GGA-PBEsol run on Mg14CuMnO16 (space group P4/mmm), -0.8% biaxial strain in the (001) plane finished: volume = 9.3 Å³/atom
PET-MAD-S 1.6 (machine-learned potential) run on ordered InP0.5Sb0.5 (space group P-4m2, tetragonal) finished: bulk modulus = 53 GPa
SevenNet-l3i5 (machine-learned potential) run on Ga5AlN5As (space group Cm, monoclinic) finished: bulk modulus = 132 GPa
LDA run on Li2TaOsO6 (space group R3, rhombohedral), ε_biax = -2.4% in the (0001) plane finished: theoretical band gap = 0.00 eV
GGA-PBE run on molybdenum diphosphide (space group C2/m, monoclinic) finished: shortest distance from Mo to its first shell of neighbours = 2.479 Å, longest distance from Mo to its first shell of neighbours = 3.167 Å
GGA-PBEsol run on perovskite Ti3AlC finished: density of states within about 0.2 eV of the Fermi level = 0.603 states/eV per atom
r²SCAN run on Sc2GaAlO6 (space group Cm) finished: energy of formation = -3.19 eV/atom
LDA run on NiRu (space group R-3m, rhombohedral) finished: density of states within about 0.2 eV of the Fermi level = 1.340 states/eV per atom, mean Fermi velocity = 3.658 10⁵ m/s
MACE-MPA-0 (machine-learned potential) run on Mn2Ni4ZnGe (space group C2/m, monoclinic), uniaxial strain ∥ [001]: +1.2% finished: volume = 12.2 Å³/atom
GGA-PBE run on TaNbO5 (space group I4mm, tetragonal), at 8 gigapascals finished: change in volume = -5.336 %
PET-OMat-S (machine-learned potential) run on ordered Pb3WO5Br1.5Cl0.5 (space group Amm2, orthorhombic) finished: volume = 20.1 Å³/atom
LDA run on ZnLiAl (space group P4mm, tetragonal) finished: volume = 16.0 Å³/atom
GGA-PBE run on Ga3PAs2 (space group P3m1) finished: lattice constant a = 3.993 Å, lattice constant c = 19.75 Å, density = 4.749 g/cm³, mean distance to the nearest neighbour = 2.438 Å, shortest distance from P to its first shell of neighbours = 2.396 Å, longest distance from P to its first shell of neighbours = 2.430 Å
revPBE+D3(BJ) run on ordered InSe0.5S0.5 (space group P-3m1, trigonal) finished: elastic constant C33 = 59.07 GPa, elastic constant C44 = 14.11 GPa, Poisson's ratio (Hill average) = 0.284
MACE-MPA-0+D3(BJ) (machine-learned potential) run on MgLu2S4 (space group Fd-3m, cubic), initial space group I41/amd finished: volume = 22.9 Å³/atom; vs measured: volume 23.44 Å³/atom (diffraction)
PET-OMAD-S (machine-learned potential) run on Ge5Si (space group Imm2, orthorhombic) finished: volume = 22.2 Å³/atom
MACE-MPA-0 (machine-learned potential) run on ordered Ta0.25Nb0.75Sb (space group Pmm2, orthorhombic) (remark: without LO-TO splitting) finished: top optical phonon = 209 cm-1
PET-MAD-S 1.6 (machine-learned potential) run on zinc germanium nitride (space group R3m, rhombohedral), at 15 gigapascals finished: volume = 10.7 Å³/atom; vs measured: ZnGeN2 (Pna21) at ambient pressure: volume 11.40 Å³/atom (diffraction)
GGA-PBE run on beta-cristobalite SiO2 (space group I-42d) finished: lowest optical phonon at the zone centre (negative if imaginary) = 123.5 cm⁻¹, mean electronic relative permittivity = 2.199; vs measured: SiO2 (α-quartz, P3121): electronic permittivity 2.4
rev-vdW-DF2 run on SnCrMoSe6 (space group P3m1, trigonal) finished: net moment = 0.25 μB/atom
LDA run on In3PAsSb (space group P3m1), +3% shear strain between [1-100] and [0001] finished: energy relative to the unstrained cell = 1.790 meV/atom, shear stress = 0.668 GPa
GGA-PBEsol run on B20 RuGe (space group P2_13, cubic), ε_biax = -2% in the (111) plane (remark: doubtful: the gap is so narrow that the bands may be crossed or inverted) finished: theoretical band gap = 0.10 eV; vs measured: unstrained RuGe (B20 cubic, P213): band gap 0.15 eV (ceramic, electrical resistivity)
GGA-PBE run on CFTSe (space group Fmm2, orthorhombic), (100) biaxial strain, ε∥ = -2.4%, ε⊥ = 0 finished: theoretical band gap = 0.00 eV; vs measured: Cu2FeSnSe4 (I-42m): band gap 1.1 eV (film, optical transmission)
GGA-PBEsol run on RuPdGe (space group P4/nmm) finished: energy of formation = -0.11 eV/atom
GGA-PBEsol run on ZrNbC2 (space group P4/mmm, tetragonal) finished: elastic constant C13 = 108.7 GPa, elastic constant C33 = 627.4 GPa, elastic constant C44 = 174.9 GPa, Poisson's ratio (Hill average) = 0.208, longitudinal speed of sound in a polycrystal = 8.617 km/s, transverse speed of sound in a polycrystal = 5.234 km/s
SevenNet-0 (machine-learned potential) run on BaCuGaP2 (space group I-4m2), -1% uniaxial strain along [100] finished: volume = 20.9 Å³/atom
LDA run on Na4Rh2HgSi (space group R3m, rhombohedral) finished: volume = 16.8 Å³/atom
SevenNet-l3i5 (machine-learned potential) run on copper, at 9 gigapascals finished: volume = 11.2 Å³/atom; vs measured: Cu (Fm-3m) at ambient pressure: volume 11.60 Å³/atom (diffraction)
GGA-PBE run on ordered Mg0.6Zn0.4O (space group R-3m, rhombohedral), uniaxial strain ∥ [0001]: +1.5% finished: hole mass (harmonic mean over directions) = 1.183 m_e, energy relative to the unstrained cell = 1.836 meV/atom, uniaxial stress, positive in tension = 4.168 GPa
vdW-DF-C09 run on anatase-type zirconia finished: volume = 14.3 Å³/atom; vs measured: ZrO2 (P21/c): volume 11.88 Å³/atom (diffraction)
GGA-PBEsol run on BaMnCu2 (space group P4/mmm, tetragonal) finished: density = 6.946 g/cm³, mean distance to the nearest neighbour = 2.670 Å, lattice constant a = 3.272 Å, lattice constant c = 7.133 Å, mean distance from the Cu site to its 5 nearest neighbours = 2.565 Å
GGA-PBEsol run on Mn3CuF8 (space group P2/m, monoclinic) finished: energy of formation = -2.10 eV/atom